Calculated properties

C1 In2 Te1 in R3m, Cl(Te) center, 1 in 7
functional: PBE+D4
remark: doubtful: it includes the strain energy of another functional's geometry
substitution energy: -0.61 eV

Al5 Co2(001) in C2/m, 11.9 Å film
functional: PET-MAD-S 1.6 (machine-learned potential)
surface energy: 1.48 J/m2

Hf2 In1 N3 in Immm
functional: r2SCAN
remark: doubtful: it includes the strain energy of another functional's geometry
formation energy: -1.12 eV/atom

InGaAlP3 in Imm2, neutral In-on-Ga antisite, 30-atom cell, from the pure elements
functional: PBE
formation energy: 0.39 eV

GaAlN2 in P3m1, Ge substituting for Al (site 2 of 2), 1 in 8
functional: optB88-vdW
calculated widest gap near the Fermi level: 2.373 eV
calculated gap between filled and empty levels: 0.000 eV

Al1 Ga1 In1 P1 Sb2 in P2_1, Sb(P)⁰ center, 24-atom cell
functional: r2SCAN
mean outward shift of the defect site's first shell of neighbours: 0.186 Å
largest shift of a host atom: 0.208 Å

ordered BiTa0.5Nb0.5Se4, 2D slab
functional: PET-OMAD-S+D3(BJ) (machine-learned potential)
remark: doubtful: the cell and its end members may not have kept one structure
energy of mixing from BiTaSe4 and BiNbSe4 as such sheets: -0.478 meV/atom

Pb3 Sn1, (0001) thin film, about 11 Å thick, with Cu for the outermost Pb
functional: LDA
density of states within about 0.2 eV of the Fermi level: 0.526 states/eV per atom

ordered In0.2Ga0.8As0.8Sb0.2(11-20) in R3m, 6.2 Å film
functional: PBEsol
mean distance to the nearest neighbour: 2.485 Å
distance between the film's outermost nuclei: 4.926 Å
shortest distance between two atoms: 2.425 Å

ordered Zr0.5Ti0.5Si in Pmn2_1
functional: PET-MAD-S 1.6 (machine-learned potential)
volume: 16.3 Å³/atom

Ba2 Fe1 Nb1 O6 in P4/mmm
functional: HSE03
remark: not the ground state
largest spin moment on one atom: 4.007 μB

Cl1 F5 Li6 in P2/m, O(F) center (site 2 of 3), 1 in 10
functional: revPBE
remark: doubtful: it includes the strain energy of another functional's geometry
substitution energy: 4.10 eV

P1 Ta1 in P-6m2
functional: PBE
bulk modulus: 203 GPa
lab value: P1 Ta1 (I41md): bulk modulus = 225 GPa (synchrotron XRD in a diamond anvil cell)

2H-Si0.5Ge0.5(10-10), 6.8 Å film, hydrogen-capped
functional: PBEsol
electron affinity: 3.36 eV

In1 N5 Sb1 Sc5 in P3m1, Mg(Sc) center (site 5 of 5), 1 in 15
functional: PBE
remark: doubtful: it includes the strain energy of another functional's geometry
substitution energy: 2.57 eV

ordered In0.5Ga0.5BN2 in I-4
functional: PBE
calculated band gap: 2.81 eV